Calculated properties

Q: What does PBEsol give for Nb3AsP2 [Cm] ((001) biaxial strain, ε = +3%)?
A: The unit-cell parameter a is 12.22 Å, the lattice constant b is 3.457 Å, the length of lattice vector c is 9.871 Å, the theoretical density is 6.915 g/cm3, the mean NN distance is 2.549 Å and the shortest As–neighbor distance in the first coordination shell is 2.611 Å.

Task: estimate the SCAN result for CrNi2B3 [Amm2].
Answer: near-Fermi-level density of states (DOS, window half-width ≈ 0.4 eV) 0.470 states/eV per atom

Q: What does revPBE give for RuB2 [Pmmn] (-2.4% uniaxial strain along [100])?
A: The near-Fermi-level density of states (DOS, window half-width ≈ 0.2 eV) is 0.194 states/eV per atom.

Task: estimate the PBEsol result for Ni3Cd3Te4 [Pm].
Answer: formation enthalpy -0.13 eV per atom

Task: estimate the PBE result for dicalcium stannate [Pbam].
Answer: cell volume per atom 13.4 Å3/atom
Measurements on Ca2SnO4 (Pbam) find a volume of 13.02 Å³/atom (diffraction).

Q: What does LDA give for ordered In0.5Ga0.5Te [P4/mmm]?
A: The calculated Eg is 0.00 eV.

Q: What does PBEsol give for BaZnAsF [P4/nmm] (-2.4% [100] uniaxial strain)?
A: The E_strain is 3.714 meV per atom and the applied uniaxial stress (σ > 0 for tension) is -2.430 GPa.

Task: estimate the PBE+D3(BJ) result for HfMoS4 [P-6m2] ((0001) plane strained biaxially by -1.5%, remaining dimensions unchanged).
Answer: mean NN distance 2.461 Å, shortest S–neighbor distance in the first coordination shell 2.427 Å and longest S–X distance (X = first-shell neighbor) 2.494 Å

Task: estimate the PBEsol result for ordered ZnS0.8Te0.2 [I-4m2] ((001) biaxial strain, ε = +1%).
Answer: unit-cell parameter a 3.943 Å, length of lattice vector c 26.98 Å, theoretical density 4.613 g/cm3, mean NN distance 2.369 Å, shortest Te–neighbor distance in the first coordination shell 2.571 Å and longest Te–X distance (X = first-shell neighbor) 2.571 Å

Task: estimate the LDA+U result for Cr2F5 [C2/c].
Answer: magnetic moment 1.00 μB/atom

Q: What does rVV10 give for CdSiSeTe2 [R3m]?
A: The cell volume per atom is 27.2 Å3/atom.

Q: What does PBEsol give for gamma′-Fe3PdN?
A: The near-Fermi-level density of states (DOS, window half-width ≈ 0.2 eV) is 0.895 states/eV per atom, the DOS spin polarization near EF is -56.32 % and the largest atomic spin magnetic moment is 2.500 Bohr magnetons.

Task: estimate the PBE result for W3Re [P2/m].
Answer: formation enthalpy 0.05 eV per atom

Q: What does revPBE give for Au3Al2GaSe6 [Cm]?
A: The near-Fermi-level density of states (DOS, window half-width ≈ 0.4 eV) is 0.321 states/eV per atom.

Q: What does SCAN give for Li6PAs [P-6m2] (+4.5% biaxial strain in the (10-10) plane)?
A: The cell volume per atom is 16.5 Å3/atom.

Q: What does PBE+D3(BJ) give for magnesium orthostannate [Pbam] (remark: doubtful: it includes the strain energy of another functional's geometry)?
A: The energy relative to the Imma phase is 32.81 meV per atom.

Task: estimate the PET-OMat-S (machine-learned potential) result for ordered Sc0.6In0.2Al0.2N [R3m].
Answer: cell volume per atom 11.2 Å3/atom

Q: What does r2SCAN give for Mo3Co [P4/mmm]?
A: The near-Fermi-level density of states (DOS, window half-width ≈ 0.2 eV) is 0.730 states/eV per atom, the average vF is 4.623 10⁵ m/s, the DOS spin polarization near EF is 18.40 % and the largest atomic spin magnetic moment is 1.797 Bohr magnetons.

Q: What does PBEsol give for YRu2RhSi2 [Cmmm] ([100]–[001] shear strain: +2.25%)?
A: The near-Fermi-level density of states (DOS, window half-width ≈ 0.2 eV) is 0.660 states/eV per atom, the E_strain is 2.916 meV per atom and the τ is 2.643 GPa.

Task: estimate the LDA+SOC result for hexagonal close-packed wolfram (remark: doubtful).
Answer: average vF 4.808 10⁵ m/s

Q: What does PBE+D3(BJ) give for Sr3Fe2O5Br2 [I4/mmm] (uniaxial strain ∥ [001]: +2.25%, transverse dimensions constant)?
A: The magnetic moment is 0.65 μB/atom.

Q: What does LDA give for TaNbHf3Mn [R3m]?
A: The calculated Eg is 0.00 eV.

Q: What does PBEsol give for Ni4GeSi3 [Pm] (at 16 GPa) (remark: doubtful)?
A: The density of states at the Fermi level is 0.226 states/eV per atom.

Q: What does WC give for ordered MnS0.5Se0.5 [P3m1] (remark: not the ground state)?
A: The magnetic moment is 2.45 μB/atom.

Task: estimate the r2SCAN result for NaBiS2 [I41/amd].
Answer: formation enthalpy -0.87 eV per atom

Q: What does r2SCAN give for Li2AgBi [F-43m] (remark: doubtful)?
A: The near-Fermi-level density of states (DOS, window half-width ≈ 0.2 eV) is 0.022 states/eV per atom.

Task: estimate the HSE06 result for SnNF [F-43m].
Answer: calculated lowest direct band-gap energy E_dir 1.295 eV

Task: estimate the rSCAN result for Li2AuBi [F-43m] (at 7.5 GPa).
Answer: near-Fermi-level density of states (DOS, window half-width ≈ 0.2 eV) 0.087 states/eV per atom

Q: What does r2SCAN give for Si2GeO6 [C222] (at 5 GPa)?
A: The longest Si–X distance (X = first-shell neighbor) is 1.601 Å and the volume strain εV is -3.784 %.

Q: What does GLLB-SC give for Ga2AlAs3 [Imm2] (+1.5% biaxial strain in the (001) plane)?
A: The reciprocal of the direction-averaged inverse hole effective mass is 0.155 m_0.

Q: What does PBEsol give for Pb2SnTiO6 [P21/c]?
A: The formation enthalpy is -1.91 eV per atom.

Task: estimate the rSCAN result for ordered Ga0.5Al0.5P0.5Sb0.5 [Pmm2].
Answer: conduction-band effective mass 0.16 m_0